When YPd2Zn (space group P63/mmc) is calculated with DFT-r2SCAN, the formation energy is -0.83 eV per atom.
When GaNbF₃ (space group Pm3̄m) is calculated with DFT (LDA), the formation energy is -1.80 eV per atom.
When Zn₆SSe₄Te (space group P3m1) is calculated with DFT-PBEsol, the formation energy is -0.62 eV per atom.
When ZnSnPbSe₃ (space group I4mm) is calculated with r2SCAN+SOC, the formation energy is -0.46 eV per atom.
When AlCu₄Sc₅ (space group P4/mmm) is calculated with OFR2 (remark: doubtful: it includes the strain energy of another functional's geometry), the formation energy is -0.31 eV per atom.
We ran MACE-MPA-0 (machine-learned potential) on Mg₂Au₂Ca₃Sb₄ (space group P3̄m1) and found that its formation energy is -0.77 eV per atom.
When Ir₂As₃N (space group P2₁) is calculated with SevenNet-l3i5 (machine-learned potential) (remark: doubtful: it relaxed to a cell whose proportions differ from the given one's by over 8%), the formation energy is 0.01 eV per atom.
When Hg₂Pb₃Se₂Te₃ (space group R3m) is calculated with PET-OMat-S (machine-learned potential), the formation energy is -0.27 eV per atom.
We ran DFT (LDA) on Hg₃SeTe₂ (space group I4̄m2) and found that its formation energy is -0.13 eV per atom.
When CuBaSeO₆ (space group P312) is calculated with revTPSS (remark: doubtful: it includes the strain energy of another functional's geometry), the formation energy is -1.05 eV per atom.
When CrAu4Mg3 (space group I4/mmm) is calculated with SevenNet-l3i5 (machine-learned potential) (remark: not the ground state; doubtful: it relaxed to a cell whose proportions differ from the given one's by over 8%), the formation energy is -0.40 eV per atom.
When CuMnCe₂Si₄ (space group Amm2) is calculated with PET-OMat-S (machine-learned potential), the formation energy is -0.57 eV per atom.
When NiAg₃La₂ (space group Pmm2) is calculated with BEEF-vdW, the formation energy is -0.28 eV per atom.
We ran BLYP on Ag₂Cr (space group I4/mmm) (remark: doubtful: it includes the strain energy of another functional's geometry) and found that its formation energy is 0.39 eV per atom.
When NiCo₆Ti₅ (space group Immm) is calculated with DFT-r2SCAN, the formation energy is -0.28 eV per atom.
We ran DFT-PBEsol on Ni₃CoV₄Si₄ (space group Pmm2) and found that its formation energy is -0.27 eV per atom.
We ran PBEsol+D3(BJ) on AlGa₃N₃P (space group Ima2) (remark: doubtful: it includes the strain energy of another functional's geometry) and found that its formation energy is -0.48 eV per atom.
When GeSe (space group Pm3̄m) is calculated with DFT-HSE06, the formation energy is 0.26 eV per atom. Experiment gives GeSe (Pnma) a formation enthalpy of -0.26066 eV/atom (298.15 K).
We ran DFT (LDA) on Sn₂NiCu₂Ag₃ (space group R3m) and found that its formation energy is 0.08 eV per atom.
We ran RPA@PBEsol on BiInCuCo₃ (space group P3m1) (remark: doubtful: it includes the strain energy of another functional's geometry) and found that its formation energy is 0.32 eV per atom.
When AuPt₆Fe (space group I4/mmm) is calculated with DFT-r2SCAN (remark: doubtful: it includes the strain energy of another functional's geometry), the formation energy is -0.07 eV per atom.
When AuBe5-type Cu₅Lu is calculated with DFT-PBEsol, the formation energy is -0.18 eV per atom. Experiment gives it a formation enthalpy of -113 kJ/mol (give or take 0.02, by direct synthesis calorimetry).
When TaBiCa₂O₆ (space group Fm3̄m) is calculated with DFT-PBEsol, the formation energy is -2.31 eV per atom.
When SiPdGe (space group Pnma) is calculated with DFT (LDA) (remark: doubtful: it includes the strain energy of another functional's geometry), the formation energy is -0.18 eV per atom.
When Sc2Cu2Al (space group P4/mbm) is calculated with PET-MAD-S 1.6 (machine-learned potential), the formation energy is -0.38 eV per atom.
We ran DFT-PBEsol on Mg₂KBO₃F₂ (space group R32) and found that its formation energy is -2.80 eV per atom.
When BiInCsH (space group P3m1) is calculated with MACE-MPA-0 (machine-learned potential), the formation energy is -0.26 eV per atom.
We ran r2SCAN+rVV10 on NaFeBi2O6 (space group R3) (remark: doubtful: it includes the strain energy of another functional's geometry) and found that its formation energy is -1.44 eV per atom.
When Bi₃Se₄ (space group R3̄m) is calculated with rVV10, the formation energy is -0.32 eV per atom. As measured, it has a formation enthalpy of -204.5 kJ/mol (powder, 298 K, EMF of concentration cells).
We ran DFT-HSE06 on Al₈NbTi₃ (space group Cm) (remark: doubtful: it includes the strain energy of another functional's geometry) and found that its formation energy is -0.48 eV per atom.
When PtSn₂HfTe₈ (space group P2/m) is calculated with SCAN+rVV10 (remark: doubtful: it includes the strain energy of another functional's geometry), the formation energy is -0.32 eV per atom.
When CdHg2Zn2Se5 (space group R3m) is calculated with r2SCAN+rVV10, the formation energy is -0.53 eV per atom.